| compound | space group | case | experiment | functional | remark | calculated band gap [eV] |
|---|---|---|---|---|---|---|
| Li2LaYTe4 (lithium lanthanum yttrium telluride) | P2/m | - | - | TASK | - | 2.08 |
| Mo-Ru-Co compound MoRu2Co | P4/mmm | - | - | DFT-HSE06 | - | 0.00 |
| SnSi11 (tin silicide) | Pmm2 | same cell size and shape as GeSi11 | - | DFT-r2SCAN | - | 0.27 |
| Pd-Zn compound Pd3Zn | Pm-3m | (001) in-plane biaxial strain of +1.5% | - | DFT-HSE06 | - | 0.00 |
| Sr2TlInBr6 (strontium thallium indium bromide) | R3 | - | - | evGW0@r²SCAN | - | 5.72 |
| Au-Sn compound Au4Sn3 | I4/mmm | - | - | r²SCAN+SOC | - | 0.00 |
| WHf3O8 (tungsten hafnium oxide) | P-6m2 | - | - | rVV10 | - | 0.00 |
| Hg3MgSeTe3 | R3m | - | - | DFT-HSE06 | - | 0.20 |
| Zr2S3Te | Pm | - | - | HSE06+D3(BJ) | - | 0.20 |
| V-Pd-Cu-Au compound V6Pd2CuAu | Amm2 | - | - | vdW-DF3-opt2 | - | 0.00 |
| CeTeH | P6_3/mmc | - | - | PBEsol+SOC | - | 0.00 |
| NaIrF6 | R-3 | - | - | optB88-vdW | - | 0.00 |
| sodium hexafluoroarsenate (NaAsF6) | R-3 | - | - | HSE06@PBE | - | 7.58 |
| scandium monoselenide (ScSe) | F-43m | - | - | rSCAN | - | 0.00 |
| AgCuGa2Se2Te2 | C2 | - | - | BEEF-vdW | doubtful: the gap is so narrow that the bands may be crossed or inverted | 0.09 |
| BeCdHgSe3 | P3m1 | - | - | DFT-HSE06 | - | 1.26 |
| SrZn2GaSi | I4mm | - | - | HISS | - | 0.00 |
| Zn2Rb2OSe2 | C2/m | +2% uniaxial deformation along [100] | - | DD-r²SCANH | - | 3.82 |
| scheelite SrWO4 | I41/a | +0.8% uniaxial strain along [110] | - | SCAN0 | - | 7.09 |
| Mg2PN3 | Cmc21 | +1% uniaxial strain along [001], other dimensions held | unstrained Mg2PN3 (Cmc21): band gap 5.0 eV (powder, diffuse reflectance) | DFT-HSE06 | - | 5.02 |
| Li-Ag-Sn compound Li2AgSn | Fm-3m | - | - | r²SCAN-L | - | 0.00 |
| WV2C3 (tungsten vanadium carbide) | Amm2 | - | - | DFT-HSE06 | - | 0.00 |
| SnBi2Te4 | R-3m | - | - | SCAN+rVV10 | - | 0.36 |
| Zr3Ge3Ta2C2 | Fmmm | - | - | DFT-HSE06 | - | 0.00 |